Calculations on trigonal CaTiMoO6 [P312] with DFT-PBEsol yield a ΔEf of -2.68 eV per atom.

With DFT-r2SCAN, we obtain for WMoO6 [P21] (-2% biaxial strain in the (001) plane) a calculated Eg (direct) of 1.817 eV.

Calculations on cubic MnTe2 [Pa-3] with RPBE yield a N(E) within ~0.4 eV of EF of 0.851 states/eV per atom, a spin polarisation near the Fermi level of -29.94 % and a maximum site-projected spin moment of 2.845 μB. As measured, it has an ordered moment of 4.28 μB (for Mn, at 4 K).

Calculations on rhombohedral CuSbS2 [R3m] (at p = 2 GPa) with DFT-PBEsol yield a N(E) within ~0.2 eV of EF of 0.556 states/eV per atom and a mean carrier speed at the Fermi energy of 4.949 10⁵ m/s.

With optB88-vdW, we obtain for monoclinic Ge4SeS3 [Cm] (remark: doubtful: it includes the strain energy of another functional's geometry) an energy relative to the ordered R3m structure of -1.882 meV/atom.

Calculations on dhcp Al [P63/mmc] (+2% equibiaxial strain in (0001)) with DFT-r2SCAN yield a volume per atom of 16.4 Å³ per atom. Experiment gives unstrained Al (Fm-3m) a volume of 16.41 Å³/atom (diffraction).

With DFT (LDA), we obtain for tetragonal BaAl2HfO6 [P4/mmm] (remark: doubtful: it includes the strain energy of another functional's geometry) a ΔEf of -3.23 eV per atom.

With r2SCAN+rVV10, we obtain for orthorhombic Nb3HfO8 [Immm] a calculated bandgap of 0.00 eV.

Calculations on hexagonal HfN [P63/mmc] with DFT-PBEsol yield a B0 of 280 GPa. In the lab, HfN (rock salt, Fm-3m) shows a bulk modulus of 306 GPa.

Calculations on a free-standing 2D crystal of Sb2Se2Te with revPBE+SOC yield an effective mass of electrons of 0.11 mₑ.

Calculations on In4AlN5 [R3m] with PET-OMAD-S (machine-learned potential) (remark: without LO-TO splitting) yield a highest-frequency Γ mode without LO–TO splitting of 737 1/cm.

With DFT-PBEsol, we obtain for cubic Ba2LaTaS6 [Fm-3m] (at p = 4 GPa) an a of 10.07 angstrom, a mass per unit volume of 5.115 g cm⁻³, a mean nearest-neighbour distance of 2.642 angstrom and an average distance from the La site to its 6 nearest neighbors of 2.661 angstrom.